According to PET-MAD-S 1.6+D3(BJ) (machine-learned potential), monoclinic ordered In<sub>0.2</sub>Ga<sub>0.4</sub>Al<sub>0.4</sub>Sb (#8) has a shear modulus (Hill average) of 25.80 GPa, a Young's modulus (Hill average) of 66.00 GPa, a Poisson's ratio (Hill average) of 0.279, a Vickers hardness (empirical estimate) of 3.896 GPa, a longitudinal speed of sound in a polycrystal of 4.057 km/s and a transverse speed of sound in a polycrystal of 2.247 km/s.
At the PET-OMAD-S (machine-learned potential) level, orthorhombic Pb<sub>2</sub>Li<sub>7</sub> (#65) shows a shear modulus (Hill average) of 18.22 GPa, a Young's modulus (Hill average) of 43.66 GPa, a Poisson's ratio (Hill average) of 0.198, a longitudinal speed of sound in a polycrystal of 3.201 km/s, a transverse speed of sound in a polycrystal of 1.964 km/s and an elastic Debye temperature of 245.9 K.
At the PET-OMat-S (machine-learned potential) level, cubic SiSb (#225) shows a shear modulus (Hill average) of 26.02 GPa, a Young's modulus (Hill average) of 69.33 GPa, a Poisson's ratio (Hill average) of 0.332, a longitudinal speed of sound in a polycrystal of 4.317 km/s, a transverse speed of sound in a polycrystal of 2.164 km/s and an elastic Debye temperature of 256.4 K.
According to SevenNet-l3i5 (machine-learned potential), Cd2ZnS3 (I-4m2) has a shear modulus (Hill average) of 17.98 GPa, a Young's modulus (Hill average) of 48.95 GPa, an elastic constant C11 of 87.70 GPa, an elastic constant C12 of 34.80 GPa, an elastic constant C13 of 51.96 GPa and an elastic constant C33 of 77.13 GPa.
According to MACE-MPA-0 (machine-learned potential), tetragonal ScAuCa<sub>2</sub>O<sub>4</sub> (#123) has a shear modulus (Hill average) of 32.55 GPa, a Young's modulus (Hill average) of 88.38 GPa, an elastic constant C11 of 233.9 GPa, an elastic constant C12 of 167.4 GPa, an elastic constant C13 of 16.41 GPa and an elastic constant C33 of 149.6 GPa.
At the PET-MAD-S 1.6 (machine-learned potential) level, orthorhombic zirconium orthosilicate (ZrSiO<sub>4</sub>) (#65) shows a shear modulus (Hill average) of 136.7 GPa and a Young's modulus (Hill average) of 347.1 GPa. In the lab, ZrSiO4 (zircon, I41/amd) shows a shear modulus of 108.92 GPa (single crystal, 298 K, Hill average from single-crystal elastic constants, ultrasonic pulse) and a Young's modulus of 165 GPa (ceramic, 298 K).
At the MACE-MPA-0 (machine-learned potential) level, InGa2AlSb4 (Cm) shows a shear modulus (Hill average) of 23.22 GPa and a Young's modulus (Hill average) of 59.89 GPa.
According to PET-OMat-S (machine-learned potential), monoclinic Mo<sub>3</sub>CrN<sub>2</sub> (#12) has a shear modulus (Hill average) of 118.6 GPa, a Young's modulus (Hill average) of 309.1 GPa, a Poisson's ratio (Hill average) of 0.303, a longitudinal speed of sound in a polycrystal of 6.899 km/s, a transverse speed of sound in a polycrystal of 3.669 km/s and an elastic Debye temperature of 539.9 K.
According to PBE+U+D3, NaCu3OS (R3m) has a shear modulus (Hill average) of 4.63 GPa, a Young's modulus (Hill average) of 13.41 GPa, an elastic constant C11 of 45.51 GPa, an elastic constant C12 of 34.69 GPa and an elastic constant C13 of 47.94 GPa.
According to SevenNet-0 (machine-learned potential), rutile hafnia has a shear modulus (Hill average) of 93.65 GPa, a Young's modulus (Hill average) of 242.1 GPa, an elastic constant C11 of 245.7 GPa, an elastic constant C12 of 164.3 GPa, an elastic constant C13 of 137.5 GPa and an elastic constant C33 of 408.3 GPa. Experimentally, HfO2 (P21/c) has a shear modulus of 109.2 GPa (powder, sonic resonance at room temperature). Experimentally, HfO2 (monoclinic, P21/c) has a Young's modulus of 240 GPa (298 K).
At the PET-MAD-S 1.6 (machine-learned potential) level, tetragonal Zn<sub>3</sub>Ag<sub>3</sub>Au<sub>2</sub> (#99) shows a shear modulus (Hill average) of 24.46 GPa, a Young's modulus (Hill average) of 67.51 GPa, an elastic constant C11 of 119.3 GPa, an elastic constant C12 of 80.33 GPa, an elastic constant C13 of 85.56 GPa and an elastic constant C33 of 103.3 GPa.
At the EAM (force field) level, hexagonal Cu<sub>5</sub>Ta (#182) shows a shear modulus (Hill average) of 48.44 GPa, a Young's modulus (Hill average) of 129.5 GPa, an elastic constant C11 of 198.6 GPa, an elastic constant C12 of 116.1 GPa, an elastic constant C13 of 76.83 GPa and an elastic constant C33 of 251.8 GPa.